Calculated properties

| crystal | space group | system | method | remark | computed band gap Eg [eV] | expt. |
|---|---|---|---|---|---|---|
| TaWCN | P-6 | - | SCAN | - | 0.0 | - |
| MgHgZn2Te4 | No. 115 | uniaxial [100] strain of -2.25% | HSE06 hybrid DFT | - | 1.4 | - |
| Al3As2Sb | P3m1 | on the lattice of Ga3As2Sb | DFT (PBE) | - | 0.6 | - |
| gamma-GaSe | No. 160 | - | r²SCAN+D3(BJ) | - | 1.4 | band gap = 2.0 eV |
| MoSeTe | No. 156 | - | r²SCANh | - | 0.9 | - |
| Fe9CoPd2 | P4/mmm | -0.75% biaxial strain in the (001) plane | DFT-LDA | - | 0.0 | - |
| h-BN | - | uniaxial [1-100] strain of +1% | PW91 | - | 3.5 | unstrained BN (h-BN, P63/mmc): band gap = 6.1 eV |
| Sn4GeS3Te2 | No. 160 | - | r2SCAN meta-GGA | doubtful: the gap is so narrow that the bands may be crossed or inverted | 0.0 | - |
| SnWO5 | No. 107 | - | HSE06@PBE | - | 4.0 | - |
| ordered Mg0.25Zn0.75O | No. 156 | ε_biax = +1.6% in the (0001) plane | r2SCAN meta-GGA | - | 1.7 | Mg0.25Zn0.75O (alloy, P63mc): band gap = 3.83 eV (film, optical absorption) |
| CuAu-I ordered Ga0.5In0.5As | No. 115 | ε_biax = -0.5% in the (001) plane | r²SCAN0 | - | 1.6 | Ga0.5In0.5As (alloy): band gap = 0.8 eV (polycrystal, 100 K, direct, n = 5e16 to 2.5e18 cm-3, photoconductivity) |
| ordered KCl0.5Br0.5 | No. 123 | - | r2SCAN meta-GGA | - | 4.8 | - |